* YTaO4 (space group P-4m2): DFT (LDA) calculated smallest direct gap 2.744 eV; vs experiment: YTaO4 (C2/c): band gap = 5.0 eV (transmittance)
* lanthanum scandium oxide (space group No. 156), P = 4.5 GPa: B3LYP calculated smallest direct gap 5.806 eV; vs experiment: LaScO3 (Pnma) at ambient pressure: band gap = 6.0 eV (onset of optical conductivity)
* Mg3Zn5S7Se (space group P3m1), +2% biaxial strain in the (11-20) plane: HSE06@PBE calculated smallest direct gap 2.555 eV
* ordered Sn₀.₅Si₀.₅O₂ (space group No. 3): mBJ calculated smallest direct gap 4.319 eV
* hafnium(IV) silicate (space group No. 216), -2.25% equibiaxial strain in (001): GW (G0W0 from PBE) calculated smallest direct gap 6.899 eV
* barium dichloride (space group No. 62): HSE06@PBE calculated smallest direct gap 6.328 eV
* ordered SnS₀.₅Se₁.₅ (space group No. 164), under uniaxial strain of +1% in the [11̄00] direction: HSE06@PBE calculated smallest direct gap 1.469 eV
* ordered Sc₀.₅In₀.₅N (space group No. 156): DFT-PBE calculated smallest direct gap 1.522 eV
* GaAl₂P₃ (space group No. 44): HSE06@PBE calculated smallest direct gap 2.633 eV
* Te₃MoO₁₂ (space group No. 123): optB88-vdW calculated smallest direct gap 0.168 eV
* AlGaO₃ (space group No. 161), +1.2% equibiaxial strain in (0001): DFT-r2SCAN calculated smallest direct gap 4.678 eV; vs experiment: AlGaO3 (alloy, R-3c): band gap = 6.45 eV (film, XPS energy-loss onset)
* bismuth selenide chloride (space group No. 62), P = 3 GPa: BLYP (remark: doubtful: the cell's symmetry or starting geometry may have kept it from a lower structure) calculated smallest direct gap 1.799 eV
* CaZn₅O₆ (space group No. 157): HSE06@PBE calculated smallest direct gap 2.868 eV
* orthorhombic tridymite (SiO2) (space group C2221), -1% uniaxial strain along [001]: DFT-PBE calculated smallest direct gap 5.604 eV; vs experiment: unstrained SiO2 (P42/mnm): optical gap = 8.75 eV (single crystal, 290 K, optical absorption threshold)
* TlInSSe (space group No. 160): DFT-PBE calculated smallest direct gap 0.743 eV
* Y₃TaO₇ (space group No. 63), P = 16 GPa: DFT-PBE calculated smallest direct gap 3.513 eV